[r²SCAN] orthorhombic BaBiClO₂ [Cmcm, #63], lattice parameters set to PbBiO₂Cl values: calculated band gap Eg = 3.9 eV; vs measured: unstrained BaBiClO2 (Cmcm): band gap = 3.71 eV (powder, UV-vis diffuse reflectance)
[DFT-LDA] rhombohedral bismuth manganese scandium oxide (BiMn₂ScO₆) [R3, #146] (remark: doubtful: the gap is so narrow that the bands may be crossed or inverted): calculated band gap Eg = 0.0 eV
[HSE] monoclinic ordered InAs₀.₇₅Sb₀.₂₅ [Cm, #8], ε_biax = +2% in the (001) plane (remark: doubtful: the gap is so narrow that the bands may be crossed or inverted): calculated band gap Eg = 0.1 eV
[SCAN] WMo3S4Se4 [Pm], +2% biaxial strain in the (001) plane: calculated band gap Eg = 0.5 eV
[GGA-PBE] NaCl-type BaSe, ε_biax = +0.8% in the (001) plane: calculated band gap Eg = 2.0 eV; vs measured: unstrained BaSe (Fm-3m): band gap = 3.7 eV
[GGA-PBE] tetragonal rubidium niobium oxide (Rb₃NbO₈) [I4̄2m, #121], ε_biax = -1% in the (100) plane: calculated band gap Eg = 2.8 eV
[HSE06@PBE] In3GaSe2S2 [P3m1], -1% biaxial strain in the (0001) plane: calculated band gap Eg = 1.5 eV
[r²SCAN] HfZrO4 [Pc], -0.5% uniaxial strain along [100]: calculated band gap Eg = 4.3 eV
[PBE0@PBE] monoclinic indium aluminum nitride (InAl₂N₃) [Cc, #9]: calculated band gap Eg = 3.9 eV
[PBE0] hexagonal magnesium tin oxide (Mg₂Sn₃O₈) [P6₃mc, #186]: calculated band gap Eg = 4.3 eV
[optB88-vdW] orthorhombic niobium molybdenum rhenium sulfide (NbMo₂ReS₈) [Imm2, #44]: calculated band gap Eg = 0.7 eV
[PBE+D4] orthorhombic indium gallium aluminum phosphide (InGaAl₃P₅) [Imm2, #44], ε_biax = -1.2% in the (010) plane: calculated band gap Eg = 1.3 eV
[GGA-PBE] ordered GeS₀.₅Se₁.₅, nanosheet, lattice parameters set to Hf₂SSe₃ values (remark: doubtful: the gap is so narrow that the bands may be crossed or inverted): calculated band gap Eg = 0.1 eV
[RPBE] rhombohedral indium bismuth iron oxide (InBiFe₂O₆) [R3, #146]: calculated band gap Eg = 0.8 eV
[rev-vdW-DF2] WP2 [C2/m], -0.8% uniaxial strain along [010]: calculated band gap Eg = 0.0 eV; vs measured: unstrained WP2 (Cmc21): band gap = 0 eV (a metal, no gap)
[GGA-PBE] orthorhombic CoPtPdZn intermetallic [Pmm2, #25]: calculated band gap Eg = 0.0 eV